The (001) surface of AlP (space group P42/mnm) (7.8 Å film) was studied in WC, where its valence band maximum below the vacuum level equals 5.8 eV.
Within DFT (r2SCAN), the (010) Gd2OS2 surface (space group P2_1/c, No. 14) (10.4 Å thick) is found to have a valence band maximum below the vacuum level of 5.8 eV.
the (11-20) B3P2As surface (space group P3m1, No. 156) (8.1 Å thick) was studied in WC, where its valence band maximum below the vacuum level equals 5.4 eV.
When SnCu2S3 (Cc) is measured, the ionisation energy is 5.18 eV (powder, photoemission yield spectroscopy). the (110) SnCu2S3 surface (space group Cmc2_1, No. 36) (11.4 Å thick) was studied in HSEsol, where its valence band maximum below the vacuum level equals 5.8 eV.
Within DFT (r2SCAN), a neutral Te vacancy (V_Te) in a sheet of WSTe (48-atom supercell) (remark: doubtful) is found to have a valence band maximum below the vacuum level of 5.8 eV.
Within HSE03+SOC, the (010) Zn2PbCs2S4 surface (space group C2/m, No. 12) (6.1 Å thick) is found to have a valence band maximum below the vacuum level of 3.4 eV.
Within r2SCAN+SOC, the (11-20) surface of YSeF (space group P63/mmc) (9.9 Å film) is found to have a valence band maximum below the vacuum level of 6.4 eV.
the (001) rock-salt PbPo surface (16.4 Å thick) was studied in LAK, where its valence band maximum below the vacuum level equals 4.5 eV.
A (110) surface slab of TcSrO3 (approximately 10 Å thick, indexed in the ordered unit cell, with Se on the outermost O sites) was studied in HSEsol, where its valence band maximum below the vacuum level equals 4.9 eV.
Within SCAN+rVV10, the (001) surface of CuIrS2 (space group C2/m) (12.2 Å film) is found to have a valence band maximum below the vacuum level of 5.1 eV.
the (010) HgCu2GeSSe3 surface (space group Cm, No. 8) (12.1 Å thick) was studied in DFT (LDA), where its valence band maximum below the vacuum level equals 5.4 eV.
Within r2SCAN+D3(BJ), Te substituting for I (site 2 of 2) in a sheet of Bi2SSeI2 (1 in 12) (remark: doubtful) is found to have a valence band maximum below the vacuum level of 6.3 eV.